How well do first-principles methods describe C4H6FeO6 (P212121)?

Volume
- calculated, r2SCAN+U+rVV10: 9.08 Å³/atom
- experiment: 9.27 Å³/atom (173 K, diffraction)